Calculated properties

- WMoS3O in Imma: r2SCAN meta-GGA atomic volume 16.5 Å³ per atom
- La2O3 in P6/mmm, -1% isotropic strain within the (0001) plane: DFT (PBE) atomic volume 23.0 Å³ per atom [experiment: unstrained La2O3 (Ia-3): volume 18.62 Å³/atom (diffraction)]
- tetragonal LaOF in P4/nmm, under uniaxial strain of -2.4% in the [110] direction: MACE-MPA-0 (machine-learned potential) atomic volume 16.2 Å³ per atom [experiment: unstrained LaOF (P4/nmm): volume 16.32 Å³/atom (diffraction)]
- TaNSe in P21/c, under uniaxial strain of -1.6% in the [010] direction: PET-MAD-S 1.6 (machine-learned potential) atomic volume 14.7 Å³ per atom
- FeCoPtNi in Pmmm, -2.4% biaxial strain in the (010) plane: DFT (PBEsol) atomic volume 11.7 Å³ per atom
- TaNb3C4 in Pm-3m: SevenNet-0 (machine-learned potential) atomic volume 11.4 Å³ per atom
- Pb4C3Ge in Amm2: PET-MAD-S 1.6 (machine-learned potential) atomic volume 22.1 Å³ per atom
- ZrMoCN in P-3m1, +1.5% isotropic strain within the (0001) plane: PET-MAD-S 1.6 (machine-learned potential) atomic volume 12.0 Å³ per atom
- α-ZrSi in Pnma: vdW-DF-cx atomic volume 17.5 Å³ per atom [experiment: volume 17.41 Å³/atom (diffraction)]
- NaTlCl3 in Fm-3m: rSCAN atomic volume 33.7 Å³ per atom
- purple plague (AuAl2): PET-MAD-S 1.6 (machine-learned potential) atomic volume 18.3 Å³ per atom [experiment: volume 18.00 Å³/atom (diffraction)]
- Na3As-type Rb3As in P63/mmc, +1% isotropic strain within the (0001) plane: MACE-MPA-0 (machine-learned potential) atomic volume 44.5 Å³ per atom
- TlBiSe2 in R-3m, at p = 3 GPa: MACE-MPA-0 (machine-learned potential) atomic volume 28.7 Å³ per atom
- In4Ga3AlN8 in P3m1: DFT (PBEsol) atomic volume 13.3 Å³ per atom
- In2AlSb3 in P-3m1: MACE-MPA-0 (machine-learned potential) atomic volume 27.1 Å³ per atom
- Mo2S3Se in Pmm2, +1.2% biaxial strain in the (010) plane: GFN1-xTB (tight binding) (remark: doubtful: it relaxed to a cell whose proportions differ from the given one's by over 8%) atomic volume 18.8 Å³ per atom
- hexagonal La2O2S: RPBE atomic volume 20.6 Å³ per atom [experiment: volume 19.70 Å³/atom (diffraction)]
- Ba2BiTaO6 in P4/mmm: SevenNet-0 (machine-learned potential) atomic volume 16.3 Å³ per atom
- SrAg2Al2 in I4/mmm: PET-OMAD-S (machine-learned potential) atomic volume 21.6 Å³ per atom
- Sc2ZrO5 in Cmc21: MACE-MPA-0 (machine-learned potential) atomic volume 14.0 Å³ per atom
- TlSbPBr in R3m: PET-OMAD-S (machine-learned potential) atomic volume 27.5 Å³ per atom
- Ga2NP in R3m: DFT (PBEsol) atomic volume 15.5 Å³ per atom
- GeSi5N8 in I-4, +1% isotropic strain within the (110) plane: PET-OMAD-S+D3(BJ) (machine-learned potential) atomic volume 9.9 Å³ per atom
- Sb in Fm-3m: DFT-LDA atomic volume 25.6 Å³ per atom [experiment: volume 24.49 Å³/atom (diffraction)]